- InGa4Bi, (11-20) slab, ~7 Å thick, outermost Ga replaced by Sn: HSE calculated band gap 0.00 eV
- Co2AlSi, (110) slab, ~8 Å thick, indexed on the ordered crystal's axes, outermost Al replaced by Ga: PBEsol+DMFT calculated band gap 0.00 eV
- CaPtPdGa2 (space group P4/nmm), (100) face, d_slab = 4.1 Å: HSE calculated band gap 0.00 eV
- chalcopyrite CuAlSe2: HSE calculated band gap 2.35 eV [experiment: band gap 2.67 eV (295 K)]
- ScSbTe (space group Pnma), (100) face, d_slab = 15.0 Å: HSE calculated band gap 0.00 eV
- InGaTe3 (space group P21/c), (001) surface, 16.6 Å film: r²SCAN calculated band gap 1.02 eV
- In7GaSe5S3 (space group Pm), atomically thin sheet, 1-layer-thick film: BEEF-vdW calculated band gap 1.68 eV
- Rh4Co5 (space group I4/mmm): HISS calculated band gap 0.00 eV